In experiments on GaTe0.5Se0.5 (alloy, monoclinic, C2/m), the band gap is 1.8 eV (nanostructure, photoluminescence). Within HSE06+D3, Ga2TeSe (R3m) (+3% biaxial strain in the (0001) plane, other dimensions held) is found to have a computed energy band gap of 0.96 eV.

Within LDA, rock-salt SnAs (Fm-3m) is found to have a computed energy band gap of 0.00 eV.

GeSi3 (Cmcm) (-2.25% biaxial strain parallel to (001)) was studied in MS2, where its computed energy band gap equals 0.59 eV.

Within HSE06, Ni2Cu3Al2 (C2/m) is found to have a computed energy band gap of 0.00 eV.